DFT results

1. η2-AlCu, -2.4% biaxial strain in the (001) plane: LDA volume per atom 12.9 A^3/atom [measured: unstrained AlCu (C2/m): volume 14.03 Å³/atom (diffraction)]
2. Hf2ZrO6 (P-3m1), at 10 GPa: PET-OMAD-S (machine-learned potential) volume per atom 10.3 A^3/atom
3. monoclinic SnWSe4 (#10): rev-vdW-DF2 volume per atom 24.0 A^3/atom
4. tetragonal InAuO (#123): PBEsol volume per atom 17.1 A^3/atom
5. Y3LuO6 (R3): MACE-MPA-0 (machine-learned potential) volume per atom 14.6 A^3/atom
6. trigonal MgCo3O4 (#156): rigid-ion Morse (force field) (remark: not the ground state) volume per atom 12.0 A^3/atom
7. ZnO (P42/mnm): PET-MAD-S 1.6 (machine-learned potential) volume per atom 12.3 A^3/atom [measured: ZnO (P63mc): volume 11.90 Å³/atom (293 K, diffraction)]
8. orthorhombic ordered In0.75Ga0.25 (#65), -1.5% biaxial strain in the (100) plane: r²SCAN volume per atom 23.9 A^3/atom